formula & symmetry & system & expt. & functional & volume [A^3/atom] \\
\hline
Ga$_4$P$_2$SbAs & Cm & (1+1) SL & - & PET-OMAD-S (machine-learned potential) & 22.7 \\
Sr$_2$BiTaO$_6$ & Amm2 & - & - & PBEsol & 23.0 \\
CoPtCu & Imm2 & - & - & PET-OMat-S (machine-learned potential) & 13.0 \\
cubic perovskite MgAgF$_3$ & - & - & - & PBE & 12.6 \\
Ta$_2$TiWC$_2$N$_2$ & P3m1 & (2+2) SL & - & PBE & 10.9 \\
MgSn2I3Br3 & P-31m & 2 + 2 superlattice & - & PET-OMat-S+D3(BJ) (machine-learned potential) & 34.5 \\
TiAl (titanium aluminide) & P$\bar{6}$m2 & (1+1) SL & - & PBE & 16.7 \\
AgAu & P4/nmm & (4+4) SL & - & EAM (force field) & 17.0 \\
In$_2$GaAlSb$_2$As$_2$ & Pmm2 & (2+2) SL & - & r2SCAN & 28.7 \\
Co4Mn2TiSb & P4/mmm & 1 + 1 superlattice & - & PBE & 13.0 \\
PdBrCl & P3m1 & (3+3) SL & - & rev-vdW-DF2 & 22.5 \\
ordered Hf$_{0.5}$Zr$_{0.5}$ & P$\bar{6}$m2 & (3+3) SL & - & PET-OMAD-S (machine-learned potential) & 22.1 \\
Ga$_2$NP & P3m1 & - & - & PBE & 16.1 \\
Cu6PdRhN2 & P4/mmm & 1 + 1 superlattice & - & BLYP & 12.2 \\
ordered CdSe$_{0.5}$Te$_{0.5}$ & P$\bar{4}$m2 & - & - & AM05 & 31.6 \\
antifluorite magnesium silicide & - & - & volume 21.22 Å³/atom (diffraction) & MS2 & 21.0 \\
BaCaZr$_2$O$_6$ & Amm2 & - & - & PBE & 14.8 \\
TiPtSiGe & Pm & (1+1) SL & - & PBEsol & 15.7 \\
Y$_2$Au$_2$SnGe & P3m1 & (2+2) SL & - & PBE & 22.6 \\
PdRh & P4/mmm & 1 + 1 superlattice & - & LDA & 13.8 \\
Nb$_3$CN$_2$ & P$\bar{6}$m2 & - & - & PBEsol & 10.8 \\
NbCoPtAl & Pmmm & - & - & MACE-MPA-0 (machine-learned potential) & 14.4 \\
YbTlSSe & R3m & - & - & PBEsol & 25.3 \\
ordered MgS$_{0.5}$Se$_{0.5}$ & Pmc2$_1$ & - & - & PBE & 24.9 \\
PdNiSiGe & P2$_1$ & (2+2) SL & - & LDA & 13.7 \\
GaInAsSb & R3m & - & - & PBEsol & 28.4 \\
BaSrTiRuO$_6$ & P4/mmm & (2+2) SL & - & PBE & 12.7 \\
ZrSnSSe$_3$ & P3m1 & (1+1) SL & - & SevenNet-l3i5+D3(BJ) (machine-learned potential) & 24.7 \\
YScIn & P3m1 & (2+2) SL & - & SevenNet-0 (machine-learned potential) & 26.0 \\
TiMoSe$_2$S$_2$ & P$\bar{6}$m2 & (2+2) SL & - & PBE+D3(BJ) & 19.0 \\
HfNbN$_2$ & P$\bar{6}$m2 & - & - & PBE & 11.2 \\
MoN (molybdenum mononitride) & P6$_3$/mmc & - & MoN (P63mc): volume 10.01 Å³/atom (diffraction) & PBEsol & 9.8 \\